{"formula": "NaFeO2", "sg": "Pc, monoclinic", "case": "Mn_Fe center, 1 of 8 replaced", "xc": "DD-RSH-CAM", "calculated largest gap near EF [eV]": 4.339, "calculated energy gap between occupied and unoccupied states [eV]": 4.339, "total spin moment ms of the cell [μ_B]": 1, "maximum spin magnetic moment on a single atom [μ_B]": 4.184}
{"formula": "PtSi4P4", "sg": "P1, triclinic", "case": "As_P center (site 3 of 4), with 25% arsenic", "xc": "HSE06", "calculated largest gap near EF [eV]": 0.447, "calculated energy gap between occupied and unoccupied states [eV]": 0.447}
{"formula": "Hf3ZrS2Se6", "sg": "P3m1", "case": "neutral Se-on-S antisite (site 2 of 2), 36-atom cell", "xc": "DD-RSH-CAM", "calculated largest gap near EF [eV]": 1.128, "calculated energy gap between occupied and unoccupied states [eV]": 1.128}
{"formula": "orthorhombic SiSe2", "case": "Pd_Si center, 1 of 16 replaced", "experiment": "undoped SiSe2 (phase not stated): band gap = 2.4 eV", "xc": "evGW0@r²SCAN", "remark": "doubtful", "calculated largest gap near EF [eV]": 2.057}
{"formula": "CsInBr3", "sg": "R-3, rhombohedral", "case": "Al_In center (site 1 of 2), 1 of 6 replaced", "xc": "LDA", "calculated largest gap near EF [eV]": 0.989, "calculated energy gap between occupied and unoccupied states [eV]": 0.989}
{"formula": "ordered ZnS0.5Se0.5", "sg": "P1, triclinic", "case": "Cd_Zn center (site 3 of 8), 1 of 16 replaced", "xc": "B3LYP", "calculated largest gap near EF [eV]": 2.684, "calculated energy gap between occupied and unoccupied states [eV]": 2.684}
{"formula": "Ca2Al2Se5", "sg": "P-3m1, trigonal", "case": "Zn_Al center, 1 of 8 replaced", "xc": "DD-r²SCANH", "calculated largest gap near EF [eV]": 2.085, "calculated energy gap between occupied and unoccupied states [eV]": 0.000}
{"formula": "K2Ag2ZrS4", "sg": "C2, monoclinic", "case": "Zr_Ag⁰ center (site 1 of 2), 36-atom simulation cell", "xc": "r2SCAN", "calculated largest gap near EF [eV]": 1.335, "calculated energy gap between occupied and unoccupied states [eV]": 0.521}
{"formula": "LaGaOSe2", "sg": "Pca2_1, orthorhombic", "xc": "DD-RSH-CAM+SOC", "calculated largest gap near EF [eV]": 2.819, "calculated energy gap between occupied and unoccupied states [eV]": 2.819}
{"formula": "Li2AgTlCl6", "sg": "R3, rhombohedral", "xc": "HISS+SOC", "remark": "doubtful", "calculated largest gap near EF [eV]": 3.247}
{"formula": "OsSi2", "sg": "Cmce, orthorhombic", "case": "Co_Os center (site 1 of 2), 1 of 16 replaced", "experiment": "undoped OsSi2 (β-FeSi2 type, orthorhombic, Cmce): band gap = 1.4 eV (300 K, indirect)", "xc": "r²SCANh", "remark": "doubtful: a hybrid seldom loses a moment, so this one has probably kept a false state from its start", "calculated largest gap near EF [eV]": 0.962, "calculated energy gap between occupied and unoccupied states [eV]": 0.000, "total spin moment ms of the cell [μ_B]": 0.000, "maximum spin magnetic moment on a single atom [μ_B]": 0.003}
{"formula": "Y3Sc2InN6", "sg": "P2/m, monoclinic", "xc": "HSE06", "calculated largest gap near EF [eV]": 1.459, "calculated energy gap between occupied and unoccupied states [eV]": 1.459}
{"formula": "MgAg2SnTe4", "sg": "I-4", "xc": "HSE06", "calculated largest gap near EF [eV]": 1.188, "calculated energy gap between occupied and unoccupied states [eV]": 1.188}
{"formula": "K4Ru2OCl10", "sg": "I4/mmm, tetragonal", "xc": "LDA", "calculated largest gap near EF [eV]": 0.993, "calculated energy gap between occupied and unoccupied states [eV]": 0.505}
{"formula": "Na2NbVS4", "sg": "P-6m2, hexagonal", "case": "Vac_S⁰ center (6-fold site), 32-atom simulation cell", "xc": "HSE06", "remark": "doubtful: a missing or small moment may come from starting with too little spin, or none", "calculated largest gap near EF [eV]": 0.313, "calculated energy gap between occupied and unoccupied states [eV]": 0.313}
{"formula": "In4Al3As4Sb3", "sg": "Imm2, orthorhombic", "case": "V_In⁰ center (site 3 of 4), 28-atom simulation cell", "xc": "r2SCAN", "calculated largest gap near EF [eV]": 0.496, "calculated energy gap between occupied and unoccupied states [eV]": 0.000}
{"formula": "Ga3AlB4N8", "sg": "Pm, monoclinic", "xc": "sX-LDA", "calculated largest gap near EF [eV]": 1.528, "calculated energy gap between occupied and unoccupied states [eV]": 1.528}
{"formula": "ilmenite-type MgGeO3", "sg": "R-3", "experiment": "MgGeO3 (Pbca): optical gap = 5.68 eV (polycrystal, 295 K, diffuse reflectance)", "xc": "rev-vdW-DF2", "calculated largest gap near EF [eV]": 4.186, "calculated energy gap between occupied and unoccupied states [eV]": 4.186}
{"formula": "berndtite (SnS2)", "sg": "P-3m1, trigonal", "case": "Te_Sn center, 1 of 9 replaced", "experiment": "undoped SnS2 (P-3m1): band gap = 2.31 eV", "xc": "HSE06", "calculated largest gap near EF [eV]": 1.694, "calculated energy gap between occupied and unoccupied states [eV]": 1.694}
{"formula": "MgTa2S4", "sg": "Imm2, orthorhombic", "xc": "HLE17", "calculated largest gap near EF [eV]": 0.484, "calculated energy gap between occupied and unoccupied states [eV]": 0.484}
{"formula": "Al7P6As", "sg": "Imm2, orthorhombic", "case": "Si_Al center (site 1 of 4), 1 of 14 replaced", "xc": "r2SCAN", "calculated largest gap near EF [eV]": 1.659, "calculated energy gap between occupied and unoccupied states [eV]": 0.000}
{"formula": "Sr2ScBiO6", "sg": "P2_1/c, monoclinic", "case": "Hf_Sc center, 1 of 4 replaced", "xc": "HSE06", "remark": "doubtful", "calculated largest gap near EF [eV]": 2.478}
{"formula": "Cs4AuBr3", "sg": "Cmmm, orthorhombic", "xc": "HSE12", "calculated largest gap near EF [eV]": 4.086, "calculated energy gap between occupied and unoccupied states [eV]": 4.086}
{"formula": "Na3Ca3AlP4", "sg": "P6_3mc, hexagonal", "xc": "HSE06", "calculated largest gap near EF [eV]": 1.914, "calculated energy gap between occupied and unoccupied states [eV]": 1.914}
{"formula": "RbCuC2", "sg": "P4_2/mmc, tetragonal", "xc": "HSE06", "calculated largest gap near EF [eV]": 3.087, "calculated energy gap between occupied and unoccupied states [eV]": 3.087}
{"formula": "cubic CdTe", "experiment": "band gap = 1.44 eV", "xc": "PBEsol", "calculated largest gap near EF [eV]": 0.640, "calculated energy gap between occupied and unoccupied states [eV]": 0.640}
{"formula": "ScInTe3", "sg": "Cc, monoclinic", "case": "Y_Sc center, 1 of 6 replaced", "xc": "rVV10", "calculated largest gap near EF [eV]": 0.317, "calculated energy gap between occupied and unoccupied states [eV]": 0.317}
{"formula": "ordered Mg0.5Cd0.5Se", "sg": "P3m1, trigonal", "case": "V_Se⁰ center (site 6 of 6), 48-atom simulation cell", "xc": "r2SCAN", "calculated largest gap near EF [eV]": 0.993, "calculated energy gap between occupied and unoccupied states [eV]": 0.993}
{"formula": "HfGe4SiN8", "sg": "R3m, rhombohedral", "case": "C_N center (next to 1 Si), 1 of 32 replaced", "xc": "HISS", "calculated largest gap near EF [eV]": 2.291, "calculated energy gap between occupied and unoccupied states [eV]": 2.291, "total spin moment ms of the cell [μ_B]": 1, "maximum spin magnetic moment on a single atom [μ_B]": 0.518}
{"formula": "chalcopyrite CuGaTe2", "case": "Ti_Cu center, 1 of 8 replaced", "experiment": "undoped CuGaTe2 (chalcopyrite, I-42d): band gap = 1.2 eV (300 K)", "xc": "MS-B86bl", "remark": "doubtful: the moment doesn't fit the electron count, so bands are partly filled on this k-mesh", "calculated largest gap near EF [eV]": 0.240, "calculated energy gap between occupied and unoccupied states [eV]": 0.000}
{"formula": "GeSi5", "sg": "P-6m2, hexagonal", "case": "Si_Ge⁰ center, 48-atom simulation cell", "xc": "r2SCAN", "calculated largest gap near EF [eV]": 0.570, "calculated energy gap between occupied and unoccupied states [eV]": 0.570}
{"formula": "Ag2BiAlS4", "sg": "Pmn21", "xc": "r2SCAN", "calculated largest gap near EF [eV]": 1.456, "calculated energy gap between occupied and unoccupied states [eV]": 1.456}